Crystal  Space group  Case  experiment  Method  Remark  Result
orthorhombic PtLaGe$_{2}$  #63  uniaxial [010] strain of +2.4%  -  r²SCAN  -  near-Fermi-level density of states (DOS, window half-width ≈ 0.2 eV) 0.338 states/eV per atom; elastic strain energy 4.166 meV per atom; applied uniaxial stress (σ > 0 for tension) 2.585 GPa
tetragonal Al$_{6}$Tl$_{4}$TiHf  #121  -  -  PET-MAD-S 1.6 (machine-learned potential)  -  elastic constant C$_{44}$ 32.16 GPa; VRH Poisson's ratio 0.268; longitudinal wave velocity of the polycrystalline aggregate 3.787 km/s; isotropic aggregate V$_{S}$ 2.133 km/s; Debye temperature derived from elastic moduli 258.6 K
trigonal IrFeRh$_{6}$  #164  -  -  MACE-MPA-0 (machine-learned potential)  -  mean atomic volume 14.0 Å³ per atom
cubic Ag$_{4}$HF$_{3}$  #221  -  -  LDA  doubtful: it includes the strain energy of another functional's geometry  formation energy per atom -0.55 eV per atom
tetragonal PtCeSi  #109  under an applied pressure of 4.5 GPa  PtCeSi (I41md) at ambient pressure: band gap 0 eV (a metal, no gap)  HSE  -  computed E$_{gap}$ 0.00 eV
monoclinic MnTa$_{2}$Se$_{4}$  #12  magnetic moments in a 120° spiral  -  optB86b-vdW  -  net magnetic moment μ 0.00 μB per atom
tetragonal Ag$_{2}$TaHf$_{5}$  #115  -  -  HSE  -  near-Fermi-level density of states (DOS, window half-width ≈ 0.2 eV) 0.688 states/eV per atom
orthorhombic Zn$_{3}$SeTe$_{2}$  #21  (001)-plane biaxial strain: -1.5%  -  HLE17  -  hole effective mass (harmonic mean over directions) 0.466 m₀